Crystal  Symmetry  System  Theory  Remark  Result  observed
Pb4H6Cl10Si4  No. 2  -2.4% uniaxial strain parallel to [100]  TASK  -  computed Eg (direct) 2.863 eV  -
cadmium gallate spinel  -  at p = 4 GPa  WC+SOC  -  computed Eg (direct) 1.862 eV  CdGa2O4 (Fd-3m) at ambient pressure: band gap 3.5 eV (powder, diffuse reflectance)
C10H5Cl2NO2  No. 2  at p = 2 GPa  GW (G0W0 from r²SCAN)  -  computed Eg (direct) 4.816 eV  -
InGa3Al3P7  No. 160  -  DFT-r2SCAN  -  computed Eg (direct) 1.729 eV  -
HfMo2Se8  No. 164  -  HSE06+D3(BJ)  -  computed Eg (direct) 0.804 eV; harmonic average of the effective mass of holes over crystal directions 0.459 mₑ  -
BaCdTiSe4  P21/m  -  DFT-HSE06  -  computed Eg (direct) 2.528 eV  -
In2B2PAs3  No. 8  -  DFT-r2SCAN  doubtful: the gap is so narrow that the bands may be crossed or inverted  computed Eg (direct) 0.050 eV  -
Al8As3Sb5  No. 160  at p = 8 GPa  DFT-r2SCAN  -  computed Eg (direct) 0.968 eV  -
BaCa3Ge4O12  No. 6  under biaxial strain of -3.6% in the (100) plane  DFT-HSE06  -  computed Eg (direct) 3.459 eV  -
LaAgSeSO8  No. 156  under biaxial strain of +1.2% in the (0001) plane  DFT-HSE06  -  computed Eg (direct) 4.940 eV; energy relative to the unstrained structure 0.962 meV atom⁻¹; avg. in-plane stress (+ = tension) 1.029 GPa  -
Cs3VTe4  No. 217  -  DFT-HSE06  -  computed Eg (direct) 1.722 eV; C11 23.37 GPa; C12 2.93 GPa; C44 -3.38 GPa  -
chalcopyrite AGSe  No. 122  under +0.75% shear between [110] and [001]  DFT-HSE06  -  computed Eg (direct) 1.419 eV; harmonic average of the effective mass of holes over crystal directions 0.309 mₑ; energy relative to the unstrained structure 0.117 meV atom⁻¹; shearing stress 0.193 GPa  unstrained AgGaSe2 (I-42d): band gap 1.8 eV
Ca2Pb3O8  No. 12  -  DD-RSH-CAM  -  computed Eg (direct) 3.654 eV  -
perovskite rubidium calcium hydride  -  under biaxial strain of +0.8% in the (001) plane  DFT-HSE06  -  computed Eg (direct) 4.477 eV; energy relative to the unstrained structure 0.336 meV atom⁻¹; avg. in-plane stress (+ = tension) 0.457 GPa  -
SnW2O8  P-3m1  -  r²SCAN+D3(BJ)  -  computed Eg (direct) 4.656 eV  -
CdSn3Te4  No. 166  -  DFT-HSE06  doubtful: the gap is so narrow that the bands may be crossed or inverted  computed Eg (direct) 0.482 eV  CdSn3Te4 (rock salt, Fm-3m): optical gap 0.8 eV (film, direct, optical transmittance)
tristrontium tungstate (Sr3WO6)  No. 12  -  GW (G0W0 from HSE06)  -  computed Eg (direct) 5.267 eV; median optical transition energy 10.40 eV  -
CaAlCl5  No. 15  -  HISS  -  computed Eg (direct) 6.195 eV  -
Ba3CaAg4Se2Te2F4  I4mm  +2.4% biaxial strain in the (001) plane  PBEsol+D3(BJ)  -  computed Eg (direct) 1.045 eV  -
NaHg2InS4  No. 8  fixed AgHg2InS4 cell  DFT-HSE06  -  computed Eg (direct) 1.476 eV; median optical transition energy 5.987 eV  -
C4H4N6S2  No. 15  at p = 8 GPa  HSE06+D3(BJ)  doubtful: the cell isn't fully relaxed  computed Eg (direct) 4.713 eV; harmonic average of the effective mass of holes over crystal directions 1.826 mₑ  -
K3TeO3F3  R3  -3% biaxial strain in the (0001) plane  DFT-HSE06  -  computed Eg (direct) 4.801 eV; energy relative to the unstrained structure 7.364 meV atom⁻¹; avg. in-plane stress (+ = tension) -2.131 GPa  -
SrAg2GeS2Se2  P1  -3% biaxial strain in the (010) plane  B3LYP  -  computed Eg (direct) 1.587 eV  -
In2Ga2Al3P7  No. 160  -  DFT-HSE06  -  computed Eg (direct) 1.985 eV; median optical transition energy 5.333 eV  -